LDA gives Ni2NF (P-4m2, #115) (remark: doubtful) a DOS within ~0.2 eV of EF of 0.325 states/eV per atom. MACE-MPA-0+D3(BJ) (machine-learned potential) gives HfZr2TiO8 (hafnium zirconium titanium oxide) (I-4, #82) (+1% biaxial strain in the (001) plane) a strain energy of 3.409 meV/atom and a mean in-plane stress (negative in compression) of 4.838 GPa. TPSS predicts that face-centered cubic tungsten has a volume per atom of 16 Å3/atom. As measured, W (Im-3m) has a volume of 15.85 Å³/atom (298 K, diffraction). PET-MAD-S 1.6+D3(BJ) (machine-learned potential) predicts that TiZrS4 (titanium zirconium sulfide) (P3m1, #156) (-1.5% uniaxial strain along [11-20]) has a volume per atom of 21 Å3/atom. rev-vdW-DF2 gives Si3C5 (Cm, #8) (remark: doubtful) a hole effective mass (harmonic mean over directions) of 0.566 m_e. LDA gives Ti3CN2 (I4/mmm, #139) a DOS within ~0.2 eV of EF of 0.343 states/eV per atom. vdW-DF-C09 gives triiron silicide (Pm-3m, #221) a B0 of 233 GPa. SevenNet-l3i5 (machine-learned potential) gives intermetallic Ti2Rh5Co2Al5 (P4mm, #99) an elastic modulus C44 of 89.01 GPa. r2SCAN predicts that Si5C4Ge (I-4m2, #119) (+1% uniaxial strain along [001]) has an average Poisson strain of -0.262 %. PET-OMat-S (machine-learned potential) gives intermetallic MoAl (Cmmm, #65) a volume per atom of 15 Å3/atom. PBE gives PbSiGe2 (P3m1, #156) (at 1.5 GPa) a volume change of -2.808 %. PBE predicts that intermetallic Zr5CuPb3 (P63/mcm, #193) (+1% biaxial strain in the (10-10) plane) has a DOS within ~0.4 eV of EF of 0.804 states/eV per atom, a strain energy of 2.737 meV/atom and a mean in-plane stress (negative in compression) of 1.940 GPa. PBEsol gives intermetallic Co10Pt5Ni (Pm, #6) a DOS within ~0.4 eV of EF of 0.942 states/eV per atom, a degree of spin polarisation around EF of -55.39 % and a max. atomic spin moment ms of 1.846 μB. PBE+D3(BJ) gives W2SSe3 (P3m1) a volume per atom of 19 Å3/atom. PBE predicts that GeZrTa2O8 (P-4m2, #115) has a volume per atom of 11 Å3/atom. PBEsol predicts that HgV2S4 (mercury vanadium sulfide) (Fd-3m, #227) has a formation enthalpy of -0.7 eV per atom. PBE predicts that NaCl-type iron mononitride (on the lattice of VN) has a net magnetization of 1.3 Bohr magnetons per atom. PET-OMat-S (machine-learned potential) gives Hg3Zn3SeTe5 (P3m1) a volume per atom of 32 Å3/atom. PBEsol gives Ti2NbVO8 (Pmmm) (+1% biaxial strain in the (100) plane) a DOS within ~0.4 eV of EF of 0.411 states/eV per atom, a degree of spin polarisation around EF of 59.31 %, a max. atomic spin moment ms of 1.233 μB, a strain energy of 2.160 meV/atom and a mean in-plane stress (negative in compression) of 3.598 GPa. PBEsol predicts that B32 ZnLi has a DOS within ~0.2 eV of EF of 0.304 states/eV per atom and a ⟨vF⟩ of 10.21 10⁵ m/s. PET-OMat-S (machine-learned potential) predicts that Bi3N5 (bismuth nitride) (Imm2, #44) has a lowest optical-branch frequency at the BZ center (negative for an imaginary mode) of 66.57 cm⁻¹. PBE gives Au4InP (gold indium phosphide) (F-43m, #216) (remark: doubtful: it includes the strain energy of another functional's geometry) a formation enthalpy of 0.2 eV per atom. PBE gives Cd3Ga2O6 (cadmium gallium oxide) (R3m, #160) (+1.5% uniaxial strain along [11-20]) a strain energy of 0.263 meV/atom and a uniaxial stress (tension positive) of 0.387 GPa. PBEsol gives BaSrHf2O6 (barium strontium hafnium oxide) (P4/mmm, #123) a calculated minimum direct band gap of 3.768 eV.